Simulation summary

Q: What does PET-OMat-S+D3(BJ) (machine-learned potential) give for rutile SnO2 in P42/mnm ((110) plane strained biaxially by -1%)?
A: The average volume per atom is 12.2 Å^3/atom.
When unstrained SnO2 (P42/mnm) is measured, the volume is 11.91 Å³/atom (diffraction).

Q: What does rVV10 give for YFClI in R3m?
A: The softest optical mode frequency at q = 0 (negative if unstable) is 84.80 cm-1.

Q: What does GAM give for ScAl2N3 in I-4m2?
A: The m_e* is 0.51 mₑ.

Q: What does TASK give for wurtzite GaP in P63mc?
A: The calculated direct gap E_g,dir is 2.279 eV.
Experiment gives GaP (P63mc) a band gap of 2.19 eV (nanostructure, film, 10 K, photoluminescence excitation).

Task: estimate the SevenNet-0+D3(BJ) (machine-learned potential) result for ordered Cs0.5Na0.5AgTe in P-3m1.
Answer: elastic stiffness c44 9.53 GPa, polycrystalline Poisson's ratio ν (Hill average) 0.326, longitudinal wave velocity of the polycrystalline aggregate 2.546 km s⁻¹, transverse sound velocity v_t of the polycrystalline aggregate 1.293 km s⁻¹ and θ_D^el 138.9 K

Task: estimate the PET-OMat-S (machine-learned potential) result for Sc2RuMg2 in I4/mmm.
Answer: softest optical mode frequency at q = 0 (negative if unstable) 116.1 cm-1

Task: estimate the r2SCAN result for Rb3ClI2 in P-3m1 (remark: without LO-TO splitting).
Answer: highest-frequency Γ mode without LO–TO splitting 123 cm-1

Q: What does r2SCAN+rVV10 give for MoN2F4 in P-1 (-1.6% uniaxial deformation along [100])?
A: The largest local magnetic moment (spin contribution) is 1.198 μ_B, the ΔE vs. the undeformed cell is 1.599 meV per atom and the uniaxial stress (+ tensile, − compressive) is -2.034 GPa.

Q: What does r2SCAN give for FeAl in Imma ((001) plane strained biaxially by +1%)?
A: The mean density of states in a window of roughly ±0.2 eV centred on E_F is 0.541 states/eV per atom, the avg. Fermi velocity v_F is 4.045 10⁵ m/s, the spin polarisation near the Fermi level is -52.24 %, the largest local magnetic moment (spin contribution) is 2.451 μ_B, the ΔE vs. the undeformed cell is 2.247 meV per atom and the mean in-plane stress (negative in compression) is 2.793 GPa.
When unstrained FeAl (Pm-3m) is measured, the ordered moment is 0 μB (for Fe).

Task: estimate the PET-OMat-S (machine-learned potential) result for Si2C3 in I-4m2 (under an applied pressure of 5 GPa).
Answer: lattice thermal conductivity (κ_xx + κ_yy + κ_zz)/3 at 300 K 83.15 W/(m·K), in-plane (⊥ c) lattice thermal conductivity at 300 K 91.00 W/(m·K) and Tr(κ_L)/3 at 300 K with zero isotopic mass variance 88.36 W/(m·K)

Task: estimate the HSE06+D3 result for HfZr3I8 in R3m.
Answer: softest optical mode frequency at q = 0 (negative if unstable) 70.64 cm-1

Q: What does AM05 give for V2Te in I4/mmm?
A: The mean density of states in a window of roughly ±0.2 eV centred on E_F is 1.187 states/eV per atom and the avg. Fermi velocity v_F is 2.864 10⁵ m/s.

Q: What does r2SCAN give for Ga4InSb5 in Imm2 (remark: doubtful: the gap is so narrow that the bands may be inverted)?
A: The m_e* is 0.02 mₑ.

Q: What does HSE06 give for ordered In0.25Al0.75Sb in P3m1 ((11-20) plane strained biaxially by +1%)?
A: The calculated bandgap is 1.15 eV.

Q: What does SevenNet-l3i5 (machine-learned potential) give for Rb2KPdCl5F in Cm?
A: The enthalpy of formation is -1.54 eV/atom.

Task: estimate the PBEsol result for LiCuAl2S4 in I-4.
Answer: m_e* 0.43 mₑ